First-principles data

DFT (PBEsol) run on Zn3SeTe2 (space group C222), +1.5% biaxial strain in the (001) plane, other dimensions held finished: strain energy per atom = 3.507 meV/atom, average in-plane stress (σxx + σyy)/2 (tensile > 0) = 1.875 GPa
MS0 run on CuBGeS₄ (space group I4̄) finished: E_form = -0.40 eV per atom
DFT (PBEsol) run on hexagonal WSi2 (space group P6222), +1.6% uniaxial strain along [1-100] finished: strain energy per atom = 3.972 meV/atom, uniaxial stress (tension positive) = 5.868 GPa
r2SCAN meta-GGA run on GaAl5P5As (space group P3m1) finished: volume per atom = 20.8 Å^3/atom
DFT (PBEsol) run on cubic CaCrO₃ (remark: not the ground state) finished: D(E) averaged from about 0.2 eV below to about 0.2 eV above EF = 0.734 states/eV per atom, spin polarisation near the Fermi level = 69.63 %, highest spin magnetic moment among all atomic sites = 1.168 μB [measured: CaCrO3 (orthorhombic GdFeO3-type perovskite, Pnma): ordered moment 1.38 μB (powder, for Cr, 1.8 K, zero-field muon spin rotation)]
DFT (PBEsol) run on NiAg₅In₄ (space group C2/m) finished: bulk modulus B0 = 83 GPa
RPA@r²SCAN run on ScZrN₂ (space group P4/mmm) finished: E_form = -2.00 eV per atom
DFT-LDA run on SrMnAl₆ (space group P4/mmm) finished: volume per atom = 18.8 Å^3/atom
r2SCAN meta-GGA run on Sn4GeSiC2 (space group Pm), at 8 GPa finished: calculated bandgap = 0.00 eV
GFN1-xTB (tight binding) run on MoW3S7Te (space group P3m1) (remark: doubtful: it relaxed to a cell whose proportions differ from the given one's by over 8%) finished: volume per atom = 17.4 Å^3/atom
DFT-LDA run on MnGa₂PO₈ (space group Cmmm) finished: D(E) averaged from about 0.4 eV below to about 0.4 eV above EF = 0.331 states/eV per atom, spin polarisation near the Fermi level = 52.58 %, highest spin magnetic moment among all atomic sites = 2.210 μB
HSE06 hybrid DFT run on Cd₃Sn₂Se₂Te₃ (space group C2/m), +1.5% biaxial strain in the (001) plane, other dimensions held finished: calculated bandgap = 0.00 eV
HSE06 hybrid DFT run on ordered In₀.₅Ga₀.₅P (space group P3m1), -3% biaxial strain in the (0001) plane finished: calculated bandgap = 1.59 eV [measured: unstrained In0.5Ga0.5P (alloy, F-43m): band gap 1.9 eV (295 K)]
PET-OMat-S (machine-learned potential) run on WAu₄ (space group R3̄m) finished: volume per atom = 17.4 Å^3/atom
N12 run on chalcopyrite cadmium germanium arsenide finished: volume per atom = 25.0 Å^3/atom
r²SCAN+rVV10 run on Ge₃Sc₂Se₃Te₃ (space group R3m), at 2 GPa finished: cell length a = 3.911 Å, unit-cell parameter c = 62.10 Å, crystal density = 5.617 g/cm3, average distance from each atom to its closest neighbor = 2.700 Å, shortest center-to-vertex distance in the Sc coordination polyhedron = 2.641 Å, maximum first-shell bond length around scandium = 2.948 Å
DFT (PBEsol) run on MgZnO2 (space group I41/amd) finished: volume per atom = 9.5 Å^3/atom
r²SCAN+D3(BJ) run on C₁₂H₈AgN₅O₃ (space group C2), at 2 GPa finished: cell length a = 26.63 Å, b-axis length = 6.205 Å, unit-cell parameter c = 3.408 Å, crystal density = 2.244 g/cm3, average distance from each atom to its closest neighbor = 1.192 Å, shortest center-to-vertex distance in the H coordination polyhedron = 1.078 Å
r²SCAN+rVV10 run on CaSnCl₄ (space group C2/m), +3.6% biaxial strain in the (100) plane, other dimensions held finished: average distance from each atom to its closest neighbor = 2.801 Å, shortest center-to-vertex distance in the Ca coordination polyhedron = 2.777 Å, maximum first-shell bond length around calcium = 2.797 Å
r²SCAN+rVV10 run on CuPt₄Ni₃ (space group I4/mmm) finished: calculated bandgap = 0.00 eV
optB88-vdW run on μ-Nb₆Co₇ (space group R3̄m) finished: D(E) averaged from about 0.4 eV below to about 0.4 eV above EF = 1.404 states/eV per atom, spin polarisation near the Fermi level = -2.94 %, highest spin magnetic moment among all atomic sites = 0.791 μB
DFT (PBEsol) run on Sr₂ZrHfO₆ (space group C2/m) finished: calculated bandgap = 3.78 eV
optB88-vdW run on Ag₃Zn₂F₇ (space group I4/mmm), at 4 GPa finished: directionally averaged hole effective mass (harmonic mean) = 4.325 m₀
HSE06 hybrid DFT run on Mn₂CoMg (space group F4̄3m), on the lattice of Mn2CoAl (remark: doubtful) finished: net magnetization = 0.25 Bohr magnetons per atom
r2SCAN meta-GGA run on MnCo₃Pt₂Ni₂ (space group P4̄m2), at 8 GPa finished: D(E) averaged from about 0.2 eV below to about 0.2 eV above EF = 0.550 states/eV per atom, spin polarisation near the Fermi level = -50.19 %, highest spin magnetic moment among all atomic sites = 3.695 μB
MACE-MPA-0 (machine-learned potential) run on Au₆GeSO₈ (space group I4₁/amd) finished: softest optical mode frequency at q = 0 (negative if unstable) = -70.54 1/cm
DFT (PBEsol) run on Cd₆SSeTe₄ (space group Cm) finished: crystal density = 5.629 g/cm3, average distance from each atom to its closest neighbor = 2.674 Å, cell length a = 16.91 Å, b-axis length = 4.556 Å, unit-cell parameter c = 10.27 Å, β (conventional cell) = 105.1 °
PET-MAD-S 1.6 (machine-learned potential) run on BeCd₆Se₅Te₂ (space group R3m) finished: E_form = -0.69 eV per atom
MACE-MPA-0 (machine-learned potential) run on Zr4CrAlN2 (space group P-6m2) finished: volume per atom = 16.3 Å^3/atom
DFT (PBEsol) run on strontium molybdate (SrMoO₄) (space group I4/mcm) finished: volume per atom = 14.3 Å^3/atom [measured: SrMoO4 (I41/a): volume 14.55 Å³/atom (diffraction)]
r²SCAN+D3(BJ) run on SrBi2O4 (space group C2/m), at 3 GPa finished: volume per atom = 16.6 Å^3/atom
DFT (PBEsol) run on Mg7Zn (space group P-6m2), +1% uniaxial strain along [1-100], other dimensions held (remark: doubtful) finished: D(E) averaged from about 0.2 eV below to about 0.2 eV above EF = 0.330 states/eV per atom